Simulation summary

| compound | space group | case | experiment | functional | result |
|---|---|---|---|---|---|
| cesium silver indium chloride double perovskite | - | - | - | DFT-PBEsol | computed band gap 0.8 eV |
| O$_{6}$Sr$_{2}$VZr | #123 | +3% biaxial strain in the (001) plane | - | PET-OMat-S (machine-learned potential) | V/N 14 Å³/atom |
| GaInO$_{3}$ | #8 | +1.6% uniaxial strain along [001], other dimensions held | unstrained GaInO3 (β-Ga2O3 type, C2/m): band gap = 3.3 eV (approximate) | HSE06@PBE | computed band gap 2.6 eV |
| h-scandium nitride | - | - | ScN (Fm-3m): volume = 10.94 Å³/atom (diffraction) | DFT-PBEsol | V/N 13 Å³/atom |